| Formula | Symmetry | Case | Functional | Remark | Top optical phonon [cm⁻¹] | measured |
|---|---|---|---|---|---|---|
| GaBP$_2$ | R3m, rhombohedral | biaxially strained by -4.5% in the (0001) plane, cell otherwise fixed | PBEsol | without LO-TO splitting | 752 | - |
| CdZnS2 | P3m1 | on the lattice of CdZnSe2 | PBEsol | without LO-TO splitting | 264 | - |
| FeCu | P4/mmm | - | PET-OMat-S (machine-learned potential) | without LO-TO splitting | 289 | - |
| cubic zirconium oxide | Fm$\bar{3}$m, cubic | - | r2SCAN | without LO-TO splitting | 575 | ZrO2 (monoclinic, P21/c): highest zone-centre phonon 753 cm⁻¹ (powder, Raman spectroscopy) |
| Cd2HgSSe2 | I-4m2 | - | SevenNet-l3i5 (machine-learned potential) | without LO-TO splitting | 232 | - |
| hcp rhenium | - | -1.6% uniaxial strain parallel to [1$\bar{1}$00] | PET-OMat-S (machine-learned potential) | without LO-TO splitting | 114 | - |
| ordered Hf$_{0.25}$Zr$_{0.75}$O$_2$ | I$\bar{4}$2m, tetragonal | at a pressure of 12 GPa | SevenNet-l3i5+D3(BJ) (machine-learned potential) | without LO-TO splitting | 701 | - |
| In4YAs3N8 | P3m1 | - | MACE-MPA-0 (machine-learned potential) | without LO-TO splitting | 580 | - |